compound, symmetry, theory, real part of the refractive index, double refraction, experimental value
Bi13 O20, P23, "r²SCAN, of the electrons alone, at long wavelengths", 2.436, 0.000, -
Nb2Mo4O17, P-1, "r²SCAN, of the electrons alone, at long wavelengths", 2.243, 0.341, -
Be4 Cu1 O5, P4_2/mmc, "HSE06, on the structure from r²SCAN+U, of the electrons alone, at long wavelengths", 1.856, 0.001, -
Ba2 O12 Si5, P2_13, "r²SCAN0, of the electrons alone, at long wavelengths", 1.719, 0.000, -
Cs2Ge4O9, P212121, "r²SCAN0, of the electrons alone, at long wavelengths", 1.647, 0.006, -
NiNb2O6 (nickel(II) niobate), P4_2/mnm, "HSE06, on the structure from r²SCAN+U, of the electrons alone, at long wavelengths", 2.342, 0.109, -
Li15Cu9Ti8Ge4O36, P-1, "r²SCAN+U, of the electrons alone, at long wavelengths", 2.214, 0.238, -
B-type gadolinium sesquioxide, -, "HSE06, on the structure from r²SCAN, of the electrons alone, at long wavelengths", 2.014, 0.039, "refractive index 2.04 (B-type, at 589 nm, only one index listed)"
Zn3Si2P4Te, C2, "r²SCANh, of the electrons alone, at long wavelengths", 3.014, 0.013, -
Cu1 Gd1 La1 O6 Ti1, P2_1, "HSE06, of the electrons alone, at long wavelengths", 2.208, 0.071, -
CaTiO3 (calcium titanium trioxide), Pca2_1, "r²SCAN, of the electrons alone, at long wavelengths", 2.303, 0.048, "CaTiO3 (perovskite, Pnma): refractive index 2.34 (at 589 nm), size of the birefringence 0.017 (at 589 nm)"
Cr4 Ge1 O18 Ti5, P1, "HSE06, on the structure from r²SCAN+U, of the electrons alone, at long wavelengths", 2.293, 0.156, -
O31 Ti16, Cm, "PBEsol+U, of the electrons alone, at long wavelengths", 2.542, 0.244, -
Cu1 Na2 O4 Ti1, C2/c, "HSE06, on the structure from r²SCAN+U, of the electrons alone, at long wavelengths", 1.972, 0.408, -
Cu6 Ge1 Li2 O12 Ti3, P-1, "r²SCAN+U, of the electrons alone, at long wavelengths", 2.445, 0.112, -
F6 Hf1 Zn1, R-3, "r²SCAN, of the electrons alone, at long wavelengths", 1.481, 0.008, -
Cu2 Ni1 O4 Ti1, C2/m, "HSE06, on the structure from r²SCAN+U, of the electrons alone, at long wavelengths", 2.420, 0.221, -
FeTaO4 (iron orthotantalate), P2_1/c, "HSE06, on the structure from r²SCAN+U, of the electrons alone, at long wavelengths", 2.306, 0.134, -
CrNbO4 (chromium orthoniobate), P-1, "HSEsol, of the electrons alone, at long wavelengths", 2.342, 0.143, -
CsSn3SiB7N7F11, P1, "HSE06, of the electrons alone, at long wavelengths", 1.584, 0.205, -
NaFePO4 (sodium iron(II) phosphate), P2_1/c, "HSE06, on the structure from r²SCAN+U, of the electrons alone, at long wavelengths", 1.556, 0.006, "NaFePO4 (maricite, Pnma): refractive index 1.695 (at 589 nm)"
Gd3 Na2 O20 V1 W4, I-4, "HSE06, on the structure from r²SCAN, of the electrons alone, at long wavelengths", 1.951, 0.009, -
Cu3 Li2 Na3 O12 Ti4, C2/m, "r²SCANh, of the electrons alone, at long wavelengths", 2.230, 0.331, -
Cd2SiO4 (cadmium orthosilicate), R-3, "r²SCAN0, of the electrons alone, at long wavelengths", 1.684, 0.035, Cd2SiO4 (Fddd): size of the birefringence 0.014 (at 589 nm)
santarosaite (copper(II) metaborate), -, "HSE06, on the structure from r²SCAN+U, of the electrons alone, at long wavelengths", 1.774, 0.024, "refractive index 1.75 (at 589 nm), size of the birefringence 0.0031 (at 800 nm, 293 K, static birefringence at the 1.55 eV probe energy)"
O6 Rh2 W1, P4_2/mnm, "r²SCAN+U, of the electrons alone, at long wavelengths", 3.231, 0.196, -
CsTl4InAl4Ge5O20, P-4, "HSE06, of the electrons alone, at long wavelengths", 1.652, 0.036, -